Computed values

Hf2Zr2CN (space group No. 65), (100) facet, 3.8 Å film / HSE / average DOS within approximately ±0.2 eV of the Fermi level 0.733 states/eV per atom
CsVS2 (space group No. 15), (100) facet, 10.2 Å film / r²SCAN / average DOS within approximately ±0.2 eV of the Fermi level 0.283 states/eV per atom / maximum local spin moment 1.090 Bohr magnetons
ScZr2Rh4Zn (space group No. 166), (11-20) facet, 11.2 Å film / GGA-PBEsol / average DOS within approximately ±0.2 eV of the Fermi level 0.591 states/eV per atom
HfTiCu, (110) slab, about 11 Å thick, with Au for the outermost Cu / HSE / average DOS within approximately ±0.2 eV of the Fermi level 0.431 states/eV per atom / spin polarization P close to the Fermi level -4.40 % / maximum local spin moment 1.216 Bohr magnetons
MnCu3Al4 (space group P4/mmm), (110) surface, 8.2 Å film / HISS / average DOS within approximately ±0.2 eV of the Fermi level 0.194 states/eV per atom / spin polarization P close to the Fermi level -26.59 % / maximum local spin moment 4.262 Bohr magnetons
Ta4MoC4 (space group I4/m), (100) surface, 3.5 Å film / GGA-PBEsol / average DOS within approximately ±0.2 eV of the Fermi level 0.760 states/eV per atom
La8Ir3 (space group R-3), (0001) surface, 8.1 Å film / GGA-PBEsol / average DOS within approximately ±0.2 eV of the Fermi level 1.052 states/eV per atom
AgCuNiSn (space group No. 40), (010) facet, 4.5 Å film / WC / average DOS within approximately ±0.2 eV of the Fermi level 0.503 states/eV per atom
Rb2TaCl6 (space group No. 225), (111) facet, 11.5 Å film / r²SCAN / average DOS within approximately ±0.2 eV of the Fermi level 1.172 states/eV per atom
Fe3Sn (space group P63/mmc) / HSE / average DOS within approximately ±0.2 eV of the Fermi level 0.295 states/eV per atom / spin polarization P close to the Fermi level -18.73 % / maximum local spin moment 2.936 Bohr magnetons; vs measured: ordered moment = 2.2 μB (for Fe, saturation magnetisation)
VAu3 (space group P4/nmm), (100) surface, 7.8 Å film / DFT-LDA / average DOS within approximately ±0.2 eV of the Fermi level 0.562 states/eV per atom
Mn4FePtNi4 (space group No. 99) / GGA-PBEsol / average DOS within approximately ±0.2 eV of the Fermi level 0.898 states/eV per atom / spin polarization P close to the Fermi level -22.64 % / maximum local spin moment 3.440 Bohr magnetons